Formula & Symmetry & System & Functional & Remark & Result & expt. \\
\hline
ordered Hf$_{0.5}$Zr$_{0.5}$STe & P3m1, no. 156 & I incorporated on the Te sublattice (next to 3 Hf), I doping level: 12.5% & r2SCAN+D3(BJ)-ATM & doubtful & near-Fermi-level density of states (DOS, window half-width ≈ 0.4 eV) 0.244 states/eV per atom & - \\
GeSb$_2$Se$_2$Te$_2$ & R3m, no. 160 & - & PBE+D2 & doubtful: the gap is so narrow that the bands may be inverted & hole effective mass m$_h$* harmonically averaged over directions 0.738 m_e & - \\
ordered Na$_{0.5}$Li$_{0.5}$AlO$_2$ & Pc, no. 7 & Zn incorporated on the Li sublattice, 1 out of 4 & DFT (PBE) & - & ΔE$_{sub}$ 3.54 eV & - \\
ordered CdS$_{0.4}$Se$_{0.4}$Te$_{0.2}$ & I$\bar{4}$m2, no. 119 & neutral vacancy on the Cd sublattice (next to 4 S), 30-atom supercell, referenced to the pure elements & DFT (PBE) & doubtful: it includes the strain energy of another functional's geometry & formation energy 3.46 eV & - \\
ordered Ta$_{0.25}$Nb$_{0.75}$Se$_2$ & P3m1, no. 156 & neutral vacancy on the Se sublattice (site 2 of 8), cell size N$_{atoms}$ = 36 & PBE+D3(BJ) & - & average outward movement of the atoms coordinating the defect site 0.284 angstrom; maximum change in position of a host atom 0.638 angstrom & - \\
graphite (C) & P6$_3$/mmc, no. 194 & sheet, thickness 1 layer & r2SCAN meta-GGA & - & workfunction 4.30 eV & C (P63/mmc): work function = 4.8 eV (film, 7 layers, Kelvin probe force microscopy in ultra-high vacuum) \\
NaSnSb & P63mc & neutral Cu interstitial, 24-atom cell & r2SCAN meta-GGA & - & computed energy separation between the highest filled and lowest empty states 0.000 eV & - \\
Ga$_2$AlNP$_2$ & Imm2, no. 44 & - & PBE0@PBE & - & computed band-gap energy 1.72 eV & - \\